| Formula | Symmetry | System | Functional | Atomic volume [Å^3/atom] | expt. |
|---|---|---|---|---|---|
| intermetallic NbPtNi | Imm2 | - | LDA | 14 | - |
| ordered Mg0.5Cd0.5Ga2O4 | F-43m | [110] axis strained uniaxially by -1% | MACE-MPA-0 (machine-learned potential) | 11 | - |
| ordered Sn0.375Ge0.625 | Pm | -0.5% (001) biaxial strain | PBEsol | 27 | - |
| gamma-TiAl | P4/mmm | - | EAM (force field) | 17 | - |
| Zr2CoSi2 (zirconium cobalt silicide) | C2/m | - | PBE | 16 | - |
| TaWC2 (tantalum tungsten carbide) | P4/mmm | -0.75% (001) biaxial strain | PET-OMAD-S (machine-learned potential) | 10 | - |
| H2ZrTeO6 | R-3 | under 16 GPa pressure | PET-MAD-S 1.6 (machine-learned potential) | 9 | - |
| BiTaO4 | I41/amd | - | MACE-MPA-0 (machine-learned potential) | 16 | BiTaO4 (Pnna): volume = 13.72 Å³/atom (diffraction) |
| SrFeCO2 | P4/mmm | - | PW91+U | 12 | - |
| MgCdPbGeO6 | R3 | - | r²SCAN | 12 | - |
| ordered In0.5Ga0.25Al0.25Sb | P3m1 | - | SevenNet-0 (machine-learned potential) | 33 | - |
| Sn2SbAuTe5 | P3m1 | - | LDA | 28 | - |
| SrMgSe2 (strontium magnesium selenide) | R-3m | +1.5% (0001) biaxial strain | PET-OMat-S+D3(BJ) (machine-learned potential) | 25 | - |
| Cs2PbCdBr6 | Pmm2 | +2.4% uniaxial strain along [010] | LDA | 35 | - |
| rutile SnO2 | - | [100] axis strained uniaxially by +1.5% | r²SCAN | 12 | unstrained SnO2 (P42/mnm): volume = 11.92 Å³/atom (diffraction) |
| Ga4Sb3N | P-43m | - | r²SCAN | 24 | - |